Calculated properties

MACE-MPA-0 (machine-learned potential) gives GaAuGeSe4 [I-4] an elastic stiffness coefficient c44 of 20.80 GPa, a νH of 0.297, a polycrystalline P-wave velocity of 2.987 km s⁻¹, a transverse sound velocity vt of the polycrystalline aggregate of 1.604 km s⁻¹ and a θD^el of 180.2 K. PBEsol+DMFT predicts that the manganese boride MnB4 [Pnnm] (uniaxial strain ∥ [100]: +2.25%, transverse dimensions constant) has a largest screened d-shell local moment in the paramagnetic phase of 0.428 μB, a highest instantaneous on-site magnetic moment of the d electrons of 1.800 μB and a quasiparticle mass enhancement 1/Z of 1.748. rMS-RPBEl predicts that the Y-Pd-In compound Y3Pd2In3 [P-62m] (-2.4% (0001) biaxial strain) (remark: doubtful) has an electronic density of states near the Fermi level (within about 0.2 eV) of 0.698 states/eV per atom and an energy relative to the unstrained structure of 8.147 meV atom⁻¹. PBEsol predicts that the copper vanadium oxide CuV2O6 [Amm2] (remark: doubtful) has an effective mass of electrons of 4.85 m₀. HISS gives an ultrathin sheet of USbAsO6 (in-plane strain: +2%, biaxial) (remark: doubtful) an ionization energy of 7.40 eV. PBEsol gives the Cu-Mo compound CuMo8 [I4/mmm] an electronic density of states near the Fermi level (within about 0.2 eV) of 0.787 states/eV per atom. HSE06+D3(BJ) gives Pt2TiS2Se4 [P3m1] (remark: doubtful: it includes the strain energy of another functional's geometry) a heat of formation of -0.75 eV/atom. OFR2 predicts that the aluminum bismuth telluride AlBiTe [Cmc21] (remark: doubtful: it includes the strain energy of another functional's geometry) has a heat of formation of -0.12 eV/atom. PBEsol predicts that Fe3CoPtNi7 [Pmmm] (-1% biaxial strain in the (001) plane) has a net spin moment of 1.26 Bohr magnetons per atom. r2SCAN gives MgCdY6Si4 [P4/mmm] a V/N of 23.4 Å³/atom. PBEsol predicts that wurtzite CuH has an effective mass of electrons of 0.44 m₀. OFR2 gives wurtzite InSb [P63mc] a V/N of 34.4 Å³/atom. Measurements on InSb (F-43m) find a volume of 33.85 Å³/atom (diffraction). PBEsol predicts that the Sc-Ta-Cd compound Sc4TaCd5 [P4/mmm] has a calculated bandgap of 0.00 eV. HSEsol gives the Ti-Ni-Ag compound Ti4NiAg [P4/mmm] (+2% (110) biaxial strain) a calculated bandgap of 0.00 eV. r2SCAN predicts that the vanadium molybdenum oxide V2MoO8 [C2/m] (P = 8 GPa) has a V/N of 12.0 Å³/atom. Experimentally, V2MoO8 (Cmm2) at ambient pressure has a volume of 13.18 Å³/atom (diffraction). PBEsol predicts that Au8Bi2Sb [C2/m] has an electronic density of states near the Fermi level (within about 0.4 eV) of 0.373 states/eV per atom.